Calculated properties

magnesium mercury zinc oxide (Mg2HgZn2O5) in R3m; MACE-MPA-0 (machine-learned potential) (remark: without LO-TO splitting); highest phonon wavenumber at q = 0 (without LO–TO splitting) 586 cm-1
SnSSe in C2/m, uniaxial strain ∥ [010]: -0.75%; PBE+D3(BJ); mean atomic volume 24 Å^3/atom
SiGe3N4O2 in P1, uniaxial strain ∥ [010]: +1.6%; PBE+D3(BJ); average electron effective mass 0.38 m₀
zirconium tantalum molybdenum silicide (ZrTaMoSi6) in P2; PET-OMAD-S (machine-learned potential); lowest optical phonon frequency at Γ (imaginary shown as negative) 126.3 cm-1
Sn5Si in P-3m1; GFN1-xTB (tight binding); stiffness matrix element C44 17.34 GPa; Hill-averaged Poisson ratio 0.377; H_V (empirical estimate) 2.350 GPa; polycrystalline longitudinal elastic wave velocity v_l 3.822 km s⁻¹; transverse wave speed c_T in a polycrystalline solid 1.699 km s⁻¹; Debye temperature from elastic wave velocities 180.0 K
titanium tin oxide (Ti2SnO6) in C222; DFT (r2SCAN) (remark: doubtful); direction-averaged hole mass m_h (harmonic mean) 2.748 m₀
ordered Hf0.25Zr0.75O2 in P-4m2, uniaxial strain ∥ [001]: +3.6%; PET-OMat-S (machine-learned potential); mean atomic volume 12 Å^3/atom
CaPd2Ge2 in I4/mmm, on the lattice of CaNi2Ge2; DFT (PBEsol); mean NN distance 2.504 angstrom; average distance from the Pd site to its 4 nearest neighbors 2.410 angstrom
PtCuGa in F-43m, on the lattice of PtCuAl; DFT (PBEsol); mean NN distance 2.461 angstrom; average distance from the Ga site to its 4 nearest neighbors 2.461 angstrom
scandium indium oxide (ScInO3) in R32; DFT (PBEsol); a-axis lattice constant 5.408 angstrom; unit cell dimension c 14.47 angstrom; crystal density 5.649 g/cm³; mean NN distance 2.096 angstrom; shortest O–neighbor distance in the first coordination shell 2.070 angstrom; distance from O to its farthest first-shell neighbor 2.269 angstrom
Ce2GdO3 in P-3m1; DFT (PBEsol); total magnetic moment per atom 1.1 Bohr magnetons per atom
InOF (indium oxide fluoride) in Fddd, (010) biaxial strain, ε = -0.75%; DFT (PBE); energy difference ΔE with respect to the unstrained lattice 1.403 meV per atom; direction-averaged in-plane stress σ_ip (positive for tension) -1.415 GPa
MgZnO2 in Pm, +1% biaxial strain in the (010) plane; DFT (PBEsol); distance from Zn to its farthest first-shell neighbor 2.007 angstrom; strain component in the direction normal to (010) -1.031 %
CuCo2Ge2 in Pmma, -1.6% biaxial strain in the (100) plane; DFT (PBE); total magnetic moment per atom 0.1 Bohr magnetons per atom
2H-elemental silicon; HSE06@PBE; theoretical min. direct gap 1.728 eV [experiment: Si (phase not stated): smallest direct gap 3.4 eV (4.2 K, at the Γ point)]
In4Te3S in Cmmm; DFT (PBE); distance from In to its farthest first-shell neighbor 3.683 angstrom
intermetallic Ag7In5 in Imm2, uniaxial strain ∥ [100]: +1.6%; DFT (PBEsol); a-axis lattice constant 3.194 angstrom; b-axis lattice constant 27.70 angstrom; unit cell dimension c 5.205 angstrom; crystal density 9.588 g/cm³; mean NN distance 2.883 angstrom; shortest Ag–neighbor distance in the first coordination shell 2.871 angstrom
baddeleyite-type titanium(IV) oxide, (100) biaxial strain, ε = +1%; hybrid DFT (HSE06) (remark: doubtful: it includes the strain energy of another functional's geometry); energy difference ΔE with respect to the unstrained lattice 1.727 meV per atom
gallium scandium oxide (Ga3ScO6) in R3; MACE-MPA-0 (machine-learned potential); bulk modulus B_0 181 GPa
lead scandium vanadium oxide (Pb2ScVO6) in Amm2, fixed Pb2ScNbO6 cell; RPBE (remark: doubtful); direction-averaged hole mass m_h (harmonic mean) 1.664 m₀
TaNbN in P4/nmm, +0.8% uniaxial strain along [110]; SevenNet-0 (machine-learned potential); mean atomic volume 13 Å^3/atom
γ-trigermanium tetranitride; DFT (r2SCAN); crystal density 6.542 g/cm³; mean NN distance 1.923 angstrom; a-axis lattice constant 8.224 angstrom; min. NN distance for Ge 1.896 angstrom [experiment: density 6.57 g/cm³ (γ, spinel), a = 8.213 Å (γ, spinel)]
ferroelectric lithium metaniobate, uniaxial strain ∥ [1-100]: -3%; DFT (LDA) (remark: doubtful); average electron effective mass 1.17 m₀
BiSbTe3 in R3m; PET-OMat-S+D3(BJ) (machine-learned potential); mean atomic volume 33 Å^3/atom
yttrium scandium gallium oxide (YScGa2O6) in P21/c, (001) biaxial strain, ε = -2%; DFT (LDA); theoretical min. direct gap 2.399 eV
gadolinium cobalt silver boride (GdCoAgB2) in I-4m2, at 8 GPa; PET-OMat-S (machine-learned potential); mean atomic volume 12 Å^3/atom
intermetallic CoPtAl2 in Fm-3m; DFT (PBE); theoretical energy band gap 0.0 eV
scandium gallium nitride (Sc2GaN3) in P-3m1, (0001) biaxial strain, ε = -2.25%; MACE-MPA-0 (machine-learned potential); lowest optical phonon frequency at Γ (imaginary shown as negative) 115.0 cm-1
Na2GeO3 (sodium metagermanate) in Cmc21, at 10 GPa; DFT (PBEsol); mean atomic volume 12 Å^3/atom [experiment: Na2GeO3 (Cmc21) at ambient pressure: volume 13.78 Å³/atom (diffraction)]
AuGaNI in R3m; DFT (LDA); N(E) within ~0.2 eV of E_F 0.322 states/eV per atom; average v_F 6.428 10⁵ m/s
MoSeTe, two-dimensional (2D) nanosheet, under an in-plane biaxial strain of +2.4%; DFT (PBE); energy difference ΔE with respect to the unstrained lattice 12.89 meV per atom; average in-plane stress σ_2D (+ tensile, − compressive) 2.542 N/m
antiperovskite Fe3RhN in Pm-3m, -1% biaxial strain in the (001) plane; DFT (LDA); N(E) within ~0.2 eV of E_F 1.186 states/eV per atom; spin polarization around the Fermi energy -15.98 %; largest on-site spin moment 2.378 Bohr magnetons